According to GGA-PBE, AgPb(1 1 0) (space group Pm3̄m) (t_film = 12.9 Å) has a work function of 3.91 eV.
According to DFT-LDA, NiCuAl₃(112̄0) (space group P3m1) (t_film = 6.1 Å) has a work function of 4.79 eV.
According to PBE+D3(BJ), a neutral Se vacancy (site 3 of 3) in a sheet of Ge2SSe3 (36-atom cell) (remark: doubtful) has a work function of 5.40 eV.
According to PW91, AgAl(112̄0) (space group R3̄m) (t_film = 10.2 Å) has a work function of 4.30 eV.
At the GGA-PBEsol level, the (110) surface of half-Heusler NiMnSb (space group F-43m) (4.2 Å film) shows a work function of 4.23 eV.
At the GGA-PBEsol level, body-centered cubic Au(1 1 1) (t_film = 8.4 Å) shows a work function of 5.05 eV. Measurements on Au (Fm-3m) find a work function of 5.3 eV (single crystal, (111) face).
At the PW91 level, the point defect Ge(Sb) (site 1 of 2) in a sheet of Bi₂Sb₂S₃Te₃ (1 of 4 replaced) shows a work function of 5.37 eV.
At the DFT-LDA level, MnNiS₂(101̄0) (space group R3̄m) (t_film = 4.8 Å) shows a work function of 5.40 eV.
According to DFT-LDA, WN(101̄0) (space group P6₃mc) (t_film = 10.0 Å) has a work function of 5.07 eV. In the lab, WN (phase not stated) shows a work function of 5 eV.
According to r2SCAN meta-GGA, a freestanding sheet of Cr₂SbBr₂I (space group Pmm2) (thickness of 2 layers) (remark: doubtful) has a work function of 5.55 eV.
At the r2SCAN meta-GGA level, Ta₃Ge₄Si₂(0 0 1) (space group C2) (t_film = 20.0 Å) shows a work function of 4.33 eV.
According to PW91, a freestanding sheet of HfVS₄ has a work function of 6.01 eV.
According to r2SCAN meta-GGA, YInN₂(1 1 0) (space group P4/mmm) (t_film = 9.5 Å) has a work function of 3.80 eV.
At the GGA-PBEsol level, CoAg(112̄0) (space group R3̄m) (t_film = 4.0 Å) shows a work function of 4.49 eV.
At the r2SCAN+rVV10 level, the (11-20) surface of PtNiAl3 (space group P3m1) (6.2 Å film) shows a work function of 4.76 eV.
According to GGA-PBEsol, a (110) film of In (about 10 Å thick, with Li for the outermost In) has a work function of 3.29 eV.
At the GGA-PBE level, TiNbRu₂(1 1 0) (space group P4/mmm) (t_film = 4.3 Å) shows a work function of 3.95 eV.
At the r2SCAN meta-GGA level, Ag(0001) (space group R3̄m) (t_film = 21.8 Å) shows a work function of 4.41 eV. In experiments on Ag (fcc, Fm-3m), the work function is 4.3 eV.
According to WC, Heusler MnNi₂Sb(1 1 0) (space group Fm3̄m) (t_film = 8.4 Å) has a work function of 4.47 eV.
According to r2SCAN+rVV10, LaFeSi(1 0 0) (space group P4/nmm) (t_film = 8.1 Å) has a work function of 3.27 eV. In experiments on LaFeSi (P4/nmm), the work function is 3.2 eV (powder).
According to GGA-PBEsol, the (100) surface of PdNiGe2 (space group Pmn21) (7.0 Å film) has a work function of 4.60 eV.
According to HSEsol, TaTe₄(1 1 0) (space group P4/mcc) (t_film = 18.4 Å) (remark: doubtful) has a work function of 3.86 eV.
At the r2SCAN meta-GGA level, C49-TiSi₂(0 0 1) (t_film = 3.6 Å) shows a work function of 4.32 eV. As measured, TiSi2 (Fddd) has a work function of 3.95 eV.
At the GGA-PBEsol level, a sheet of WCTe (space group Cmc21) (2 layers) shows a work function of 4.19 eV.